First-principles data

PBE+U predicts that Cr₂Se₄Zn (space group Fd3̄m) (remark: without LO-TO splitting) has a highest zone-center phonon frequency of 287 cm-1. Experiment gives Cr2Se4Zn (Fd-3m) a highest zone-centre phonon of 297 cm⁻¹ (infrared spectroscopy). r2SCAN gives NiP₄Si₃ (space group P4̄3m) a formation energy of -0.28 eV/atom. r2SCAN predicts that Ba2Ca2TlAs (space group P4mm) has a density of 4.85 g/cm³, an energy above competing phases of 29 meV/atom, a cohesive energy of 2.98 eV/atom and a states at Fermi level of 0.23 per eV per atom. r2SCAN+rVV10 predicts that Li3BN2 (space group I4/mmm) has a lowest optical vibration of 210 cm⁻¹, a highest vibration at Γ, with the longitudinal shift of 1803 cm⁻¹ and a total width of the hyperbolic ranges of 396 cm⁻¹. r2SCAN+D4, averaged at 300 K predicts that Mo₃S₆Se₂W (space group P6̄m2) has a mean hole mass of 0.81 mₑ. r2SCAN+rVV10 gives SiTeTh (space group I4/mmm) a formation energy of -1.02 eV/atom. HSE06 gives AgF₄Li (space group C2/c) an electronic permittivity of 2.49, a lowest optical vibration at Γ of 80 cm⁻¹ and a highest vibration at Γ, with the longitudinal shift of 655 cm⁻¹. a learned potential, quasi-harmonic to first order, on a structure that the potential relaxed and DFT didn't gives AlRhTa2O8 (space group Imm2) a thermal expansion along c at 300 K by a learned potential of 5.5 10⁻⁶/K.